DFT results

According to PET-OMAD-S (machine-learned potential), trigonal InScYN3 (P3m1, #156) (remark: without LO-TO splitting) has a highest Γ-point phonon frequency of 599 cm^-1.

According to PET-OMat-S (machine-learned potential), rhombohedral YKO2 (R-3m, #166) (remark: without LO-TO splitting) has a highest Γ-point phonon frequency of 460 cm^-1.

At the GGA-PBE level, trigonal AlInCu2O4 (P-3m1, #164) (+3.6% axial strain along [1-100] at fixed cross-section) (remark: without LO-TO splitting) shows a highest Γ-point phonon frequency of 695 cm^-1.

According to r²SCAN, beta-SrCN2 (remark: without LO-TO splitting) has a highest Γ-point phonon frequency of 2071 cm^-1.

At the SevenNet-0 (machine-learned potential) level, trigonal Nb4BCP2 (P-3m1, #164) (remark: without LO-TO splitting) shows a highest Γ-point phonon frequency of 502 cm^-1.

At the PET-OMat-S (machine-learned potential) level, rhombohedral NiRuTa2Si2 (R-3m, #166) (remark: without LO-TO splitting) shows a highest Γ-point phonon frequency of 273 cm^-1.

According to PET-OMat-S (machine-learned potential), KNbO3 (Pm-3m) (on the lattice of AgNbO3) (remark: without LO-TO splitting) has a highest Γ-point phonon frequency of 487 cm^-1. In experiments on unstrained KNbO3 (cubic, Pm-3m), the highest zone-centre phonon is 815 cm⁻¹ (1180 K, LO3 mode, IR reflectance).

According to LDA, trigonal GeSi7C8 (P3m1, #156) (remark: without LO-TO splitting) has a highest Γ-point phonon frequency of 941 cm^-1.

At the SevenNet-0 (machine-learned potential) level, Mn4C2AsCl (P-6m2) (remark: without LO-TO splitting) shows a highest Γ-point phonon frequency of 592 cm^-1.

At the GGA-PBE level, GaAl2N3 (Immm) (+1% biaxial strain in the (001) plane) (remark: without LO-TO splitting) shows a highest Γ-point phonon frequency of 621 cm^-1.

At the PET-MAD-S 1.6 (machine-learned potential) level, rhombohedral YSc4N5 (R-3m, #166) (remark: without LO-TO splitting) shows a highest Γ-point phonon frequency of 645 cm^-1.

According to non-SCC DFTB (tight binding), alpha-quartz SiO2 (P3221) (+2% uniaxial strain along [1-100]) (remark: without LO-TO splitting) has a highest Γ-point phonon frequency of 1186 cm^-1. When unstrained SiO2 (P3221) is measured, the highest zone-centre phonon is 1157 cm⁻¹ (1.5 K, infrared reflectivity fit).

At the GGA-PBE level, cubic SiC7 (P-43m, #215) (+2% isotropic strain within the (001) plane) (remark: without LO-TO splitting) shows a highest Γ-point phonon frequency of 1179 cm^-1.

According to PBE+D3, Al2AsSb (R3m) (+1.5% biaxial strain in the (0001) plane, other dimensions held) (remark: without LO-TO splitting) has a highest Γ-point phonon frequency of 346 cm^-1.

According to GFN1-xTB (tight binding), brookite TiO2 (Pbca, #61) (under biaxial strain of +3% in the (100) plane, other dimensions fixed) (remark: without LO-TO splitting) has a highest Γ-point phonon frequency of 683 cm^-1. Experimentally, unstrained TiO2 (rutile, P42/mnm) has a highest zone-centre phonon of 826 cm⁻¹ (Raman-active B2g mode).

According to PET-OMAD-S (machine-learned potential), monoclinic SnGeSiN4 (Cm, #8) (remark: without LO-TO splitting) has a highest Γ-point phonon frequency of 821 cm^-1.

At the EAM (force field) level, hexagonal PdFe2 (P-6m2, #187) (remark: without LO-TO splitting) shows a highest Γ-point phonon frequency of 251 cm^-1.

According to MACE-MPA-0 (machine-learned potential), tetragonal Sn2PdAu2Sb (P-4m2, #115) (remark: without LO-TO splitting) has a highest Γ-point phonon frequency of 136 cm^-1.

At the GGA-PBE level, cubic AlP (-0.8% isotropic strain within the (110) plane) (remark: without LO-TO splitting) shows a highest Γ-point phonon frequency of 434 cm^-1. As measured, unstrained AlP (F-43m) has a zone-centre TO phonon of 54.6 meV, or 440 cm⁻¹ (300 K).

At the PET-OMat-S (machine-learned potential) level, Fe2CoNi (Cmcm) (remark: without LO-TO splitting) shows a highest Γ-point phonon frequency of 286 cm^-1.

According to MACE-MPA-0 (machine-learned potential), cubic SiGe7 (P-43m, #215) (+2% isotropic strain within the (110) plane) (remark: without LO-TO splitting) has a highest Γ-point phonon frequency of 329 cm^-1.

According to GGA-PBE, In2S3 (R-3c) (remark: without LO-TO splitting) has a highest Γ-point phonon frequency of 319 cm^-1. Experimentally, In2S3 (beta, I41/amd) has a highest zone-centre phonon of 368 cm⁻¹ (300 K, Raman).

According to PET-OMat-S (machine-learned potential), tetragonal AlRu2Ta (P4/mmm, #123) ([100], [001] shear strain component = +3.6%) (remark: without LO-TO splitting) has a highest Γ-point phonon frequency of 355 cm^-1.

At the GGA-PBEsol level, tetragonal Th2Ge (I4/mcm, #140) (remark: without LO-TO splitting) shows a highest Γ-point phonon frequency of 173 cm^-1.